Computed values

rhombohedral Sc3Y2Ga2N7 in R3m, rhombohedral, +2.4% biaxial strain in the (0001) plane, other dimensions held by HSE06 hybrid DFT → computed minimum direct band gap 2.315 eV
Nb2SnO6 in C2/c by r2SCAN meta-GGA → computed minimum direct band gap 2.046 eV
CdZnGeSe4 in I-4 by HSE06 hybrid DFT → computed minimum direct band gap 1.887 eV
SbAuF6 in R-3, on the lattice of RuAuF6 by DFT (PBEsol) → computed minimum direct band gap 0.194 eV
ZnV2O6 in C2/m, on the lattice of CdV2O6 by DFT-LDA → computed minimum direct band gap 2.293 eV; vs expt.: unstrained ZnV2O6 (C2/m): smallest direct gap 2.6 eV (powder, diffuse reflectance)
triclinic C9H8ClNO3 in P-1, triclinic, at 1.5 GPa by mBJ → computed minimum direct band gap 3.714 eV
K7Au5Sb4O16 in P2 by HSE06 hybrid DFT → computed minimum direct band gap 2.424 eV, direction-averaged hole mass m_h (harmonic mean) 2.087 m0
hexagonal LaFCl2 in P63/mmc, hexagonal, +1.6% biaxial strain in the (0001) plane, other dimensions held by DFT-LDA → computed minimum direct band gap 4.054 eV
orthorhombic hafnium germanate in Cmmm, orthorhombic, -3.6% biaxial strain in the (100) plane, other dimensions held by r2SCANh → computed minimum direct band gap 3.458 eV, median optical transition energy 12.29 eV
alpha-plumbous oxide in P4/nmm, tetragonal, +4.5% shear strain between [100] and [001] by rVV10 → computed minimum direct band gap 2.006 eV; vs expt.: unstrained PbO (P4/nmm): smallest direct gap 2.84 eV (300 K, optical absorption)
wurtzite magnesium selenide in P63mc, hexagonal, -0.75% uniaxial strain along [11-20] by HSE06 hybrid DFT → computed minimum direct band gap 3.666 eV, direction-averaged hole mass m_h (harmonic mean) 0.582 m0, elastic strain energy 0.214 meV atom⁻¹, uniaxial stress (tension positive) -0.366 GPa; vs expt.: unstrained MgSe (zinc blende, F-43m): band gap 4.05 eV (300 K)
Ca2PN3 in Cmce by DD-PBE0 → computed minimum direct band gap 4.174 eV, median optical transition energy 9.462 eV